Calculated properties

Mo2SSeTe2 (P3m1, #156) was studied in BEEF-vdW, where its enthalpy of formation equals -0.45 eV/atom.

Within PBEsol, PtAu2AgIn2 (R3m, #160) (pressurized to 3 GPa) is found to have an average volume per atom of 20.2 Å³ per atom.

Pd3ZnO6 (Cmmm, #65) ([010] axis strained uniaxially by -0.5%) was studied in PBEsol, where its calculated minimum direct energy gap equals 0.269 eV.

NiAl4 (I4/m, #87) (under biaxial strain of +2.4% in the (001) plane) was studied in PBEsol, where its average DOS within approximately ±0.2 eV of the Fermi level equals 0.423 states/eV per atom, its energy difference ΔE with respect to the unstrained lattice equals 7.943 meV per atom and its average in-plane stress (σ_xx + σ_yy)/2 (tensile > 0) equals 3.443 GPa.

WS2 (P-6m2, #187) (under biaxial strain of -0.75% in the (0001) plane) was studied in rev-vdW-DF2, where its average volume per atom equals 18.3 Å³ per atom. Experiment gives unstrained WS2 (R3m) a volume of 17.74 Å³/atom (diffraction).

Within MACE-MPA-0 (machine-learned potential), YCoGe (P6_3/mmc, #194) is found to have a min. optical phonon freq. at Γ (imag. as negative) of 68.34 cm⁻¹.

C4N5Se3 (P-1, #2) (under biaxial strain of -1% in the (001) plane) was studied in r²SCAN+rVV10, where its energy difference ΔE with respect to the unstrained lattice equals 0.514 meV per atom and its average in-plane stress (σ_xx + σ_yy)/2 (tensile > 0) equals -0.597 GPa.

Within PBEsol, In6S7 (P2_1/m, #11) (under biaxial strain of -1.5% in the (001) plane) is found to have a calculated minimum direct energy gap of 0.224 eV. Experiment gives unstrained In6S7 (P21/m) a band gap of 0.93 eV (optical band-edge spectroscopy).

Ca5PdAg4 (P4/mmm) was studied in r2SCAN, where its average volume per atom equals 24.3 Å³ per atom.

Within r²SCAN+D3(BJ)-ATM, Ce2O2Cl5 (Cmmm) (-2.25% biaxial strain in the (010) plane, other dimensions held) is found to have an average DOS within approximately ±0.2 eV of the Fermi level of 0.601 states/eV per atom, an energy difference ΔE with respect to the unstrained lattice of 12.89 meV per atom and an average in-plane stress (σ_xx + σ_yy)/2 (tensile > 0) of -3.827 GPa.

Mn6ZnGeN2 (P4/mmm) was studied in MACE-MPA-0 (machine-learned potential), where its enthalpy of formation equals -0.30 eV/atom.

C15H7Cl2N4O2 (P21/c) was studied in HSE06+D3(BJ) (remark: doubtful: the cell isn't fully relaxed), where its electron band mass equals 1.53 m_0.

Within MS-B86bl, Mg5ZrTa3 (C2/c, #15) (remark: doubtful: it includes the strain energy of another functional's geometry) is found to have an enthalpy of formation of 0.16 eV/atom.

gamma-TiCu (P4/nmm) (+0.75% shear strain between [001] and [100]) was studied in r2SCAN, where its avg. NN distance r_NN equals 2.573 Å, its shortest Cu–neighbor distance in the first coordination shell equals 2.531 Å and its maximum distance from Cu to its first-shell neighbors equals 2.717 Å.

Pt2PdMn3 (P3m1, #156) (spin-restricted) was studied in rev-vdW-DF2, where its average DOS within approximately ±0.4 eV of the Fermi level equals 1.458 states/eV per atom.

YCuSTe (P2_1/c, #14) was studied in WC, where its m_h* (harmonic average over directions) equals 0.393 m_0.